* CsHIRb3Te (space group Imm2): DD-PBE0 calculated bandgap energy 3.9 eV
* Al2BP3 (space group P3m1), pressurized to 4.5 GPa: DFT-HSE06 calculated bandgap energy 1.7 eV
* ZrV2S4Se2 (space group P-3m1), -0.75% biaxial strain in the (0001) plane: HISS calculated bandgap energy 0.0 eV
* NaNbO3 (space group P4mm): M06-SX calculated bandgap energy 3.8 eV [expt.: NaNbO3 (perovskite, Pbcm): band gap = 3.3 eV]
* FSeY (space group P6_3mc), with the lattice vectors of BiSeF: DFT-HSE06 calculated bandgap energy 3.5 eV
* spinel ZnGa2O4 (space group Fd-3m): DFT-HSE06 calculated bandgap energy 4.4 eV
* AlO (space group I4/mmm): revPBE0 calculated bandgap energy 4.5 eV
* Al8CaCdO14 (space group C2), ε_[010] = +0.75%, uniaxial: HISS calculated bandgap energy 6.1 eV
* Al2GaN3 (space group P6_3mc), pressurized to 8 GPa: DFT-r2SCAN calculated bandgap energy 4.0 eV [expt.: Al2GaN3 (alloy, P63mc): band gap = 4.87 eV (film, optical transmittance and reflectance)]
* SnI2 (space group R-3m), on the lattice of PbI2: evGW0@r2SCAN calculated bandgap energy 2.9 eV [expt.: unstrained SnI2 (C2/m): band gap = 2.4 eV]
* HfO6Sn2 (space group Cm): TPSSh calculated bandgap energy 3.1 eV
* Ag4Al2La (space group I4/mmm): DFT-HSE06 calculated bandgap energy 0.0 eV
* CuFr5O2Po (space group P4/mmm), ε_[110] = +1.5%, uniaxial: DFT-HSE06 calculated bandgap energy 1.3 eV
* BaN2Ti (space group I-42d), pressurized to 20 GPa: DFT-PBEsol calculated bandgap energy 1.8 eV
* TiAl3-type InPd3: AM05 calculated bandgap energy 0.0 eV
* GeMo2 (space group P-31m): HISS calculated bandgap energy 0.0 eV
* PtS3Se3Sn2 (space group Cm), pressurized to 1 GPa: DFT-r2SCAN calculated bandgap energy 1.0 eV
* N3NbTaTi (space group Amm2): vdW-DF3-opt1 calculated bandgap energy 0.0 eV
* BaSrMgWO6 (space group F-43m), at 2.5 GPa: MS1 calculated bandgap energy 3.1 eV
* Pb2SSe2Sn2Te (space group Cm), ε_[010] = +1.6%, uniaxial: DFT-PBEsol (remark: doubtful: the gap is so narrow that the bands may be crossed or inverted) calculated bandgap energy 0.0 eV
* FrLiS (space group Cmcm): DD-r2SCANH calculated bandgap energy 4.1 eV
* BaBeAsH (space group P3m1): DSH calculated bandgap energy 2.2 eV
* Au2Cs3P2Rb (space group Pm), biaxially strained by -1.5% in the (001) plane: DFT-HSE06 calculated bandgap energy 1.3 eV
* cubic CaO3Si perovskite (space group Pm-3m), biaxially strained by +3% in the (110) plane: DFT (LDA) calculated bandgap energy 3.4 eV
* InGeCrF6 (space group P3), +1.5% uniaxial strain along [11-20], other dimensions held: TPSSh calculated bandgap energy 3.0 eV
* Ag2B2Se3Te (space group C2): DD-r2SCANH calculated bandgap energy 2.3 eV
* Se3TeV2 (space group P-3m1): HSEsol calculated bandgap energy 0.0 eV
* LaMg3Sc2 (space group P4/mmm): DFT-HSE06 calculated bandgap energy 0.0 eV
* Au2CuTa (space group P4/mmm): DFT-HSE06 calculated bandgap energy 0.0 eV
* CaS6Sr (space group P-4): DFT-HSE06 calculated bandgap energy 2.6 eV
* AgAl3As2Te2 (space group P-4m2), biaxially strained by +1.6% in the (100) plane: DFT-HSE06 calculated bandgap energy 1.4 eV
* Zn2Y2Cu2As3P (space group Cm), -1% biaxial strain in the (001) plane: DFT-HSE06 calculated bandgap energy 0.4 eV